Computed values

Compound  Symmetry  System  Theory  Remark  Total magnetic moment per atom [Bohr magnetons per atom]  expt.
AgCoF4  Cmmm  (010) surface, 10.9 Å film  PBEsol  not the ground state  0.6  -
Co2Hf3Ge4  C2/m  (010) surface, 7.9 Å film  HSEsol  -  0.3  -
LiCr2IO6  R3  -  sX-LDA  -  0.6  -
PtCo₂Rh  -  film, in (100) orientation,, about 7 Å thick, with Al for the outermost Co  r²SCAN  -  0.7  -
NpO₂F₂  R3̄m, no. 166  2D form, 1 layer  r2SCAN+D3(BJ)  -  0.2  -
Co2Pt2Ni3  R3m  (11-20) surface, 5.2 Å film  r²SCAN  -  1.0  -
CoPd₂K₂S₄  Fmmm, no. 69  (110) face, 7.9 Å film  LDA  -  0.3  -
Ni₄Pt₃Co₂  C2/m, no. 12  -  HSE06  -  1.1  -
VMnFeAl  F-43m  -  rev-vdW-DF2  -  0.2  saturation moment per atom = 0.21 μB (quaternary Heusler with Fe/Mn disorder, 3 K, isothermal magnetization)
Ni₅Ir  P6̄2m, no. 189  (101̄0) face, 15.0 Å film  PBEsol  -  0.6  -
ZrMnSrN₃  -  film, in (110) orientation,, about 9 Å thick (on the ordered crystal's own axes), with Ba for the outermost Sr  HSE06  -  0.3  -
Fe3Ge  Fm-3m  (110) surface, 6.0 Å film  PBEsol  -  1.6  -
Co₅Cr₃  Cmmm, no. 65  -  optB88-vdW  -  0.0  -
VZr₂Te₄  C2/m, no. 12  (001) face, 12.1 Å film  r²SCAN  -  0.2  -
rhombohedral SmOF  -  (0001) face, 12.8 Å film  PBEsol  -  1.7  -
Co₅Rh₂Ru₂  Imm2, no. 44  -  PBEsol  -  0.6  -